{"compound": "ScB4P5", "space_group": "I-4", "method": "PET-MAD-S 1.6+D3(BJ) (machine-learned potential)", "atomic volume [Å3/atom]": 13.8}
{"compound": "monoclinic Al2SSeTe", "space_group": "Cm, No. 8", "method": "vdW-DF2", "atomic volume [Å3/atom]": 28.7}
{"compound": "triclinic aluminum gold oxide (Al3AuO6)", "space_group": "P-1, No. 2", "system": "at 2 GPa", "method": "DFT (PBEsol)", "atomic volume [Å3/atom]": 10.0}
{"compound": "orthorhombic intermetallic NiPt2Cu3", "space_group": "Pmmm, No. 47", "method": "HSE12s", "remark": "doubtful", "atomic volume [Å3/atom]": 13.3}
{"compound": "SnTaO3", "space_group": "C2", "system": "-0.8% biaxial strain in the (100) plane", "method": "r2SCAN meta-GGA", "atomic volume [Å3/atom]": 16.6, "experiment": "unstrained SnTaO3 (Pm-3m): volume = 11.68 Å³/atom (diffraction)"}
{"compound": "2H-GaS", "system": "+1.5% uniaxial strain along [11-20]", "method": "r²SCAN+D3(BJ)", "atomic volume [Å3/atom]": 21.6, "experiment": "unstrained GaS (P63/mmc): volume = 21.57 Å³/atom (diffraction)"}
{"compound": "monoclinic Ga2InNAsP", "space_group": "Pm, No. 6", "method": "DFT (PBEsol)", "atomic volume [Å3/atom]": 19.3}
{"compound": "monoclinic intermetallic PdCo6", "space_group": "C2/m, No. 12", "method": "r2SCAN meta-GGA", "atomic volume [Å3/atom]": 11.5}
{"compound": "monoclinic LuYH2O2S2", "space_group": "Pm, No. 6", "method": "DFT (PBEsol)", "atomic volume [Å3/atom]": 14.6}
{"compound": "La2Ni2Ag", "space_group": "Cmmm", "method": "WC", "atomic volume [Å3/atom]": 21.0}
{"compound": "rhombohedral NbKO3", "space_group": "R3m, No. 160", "method": "DFT (PBEsol)", "atomic volume [Å3/atom]": 12.8, "experiment": "NbKO3 (P4mm): volume = 12.98 Å³/atom (diffraction)"}
{"compound": "trigonal Zn6STe5", "space_group": "P3m1, No. 156", "system": "-3% biaxial strain in the (10-10) plane", "method": "PET-OMat-S (machine-learned potential)", "atomic volume [Å3/atom]": 27.0}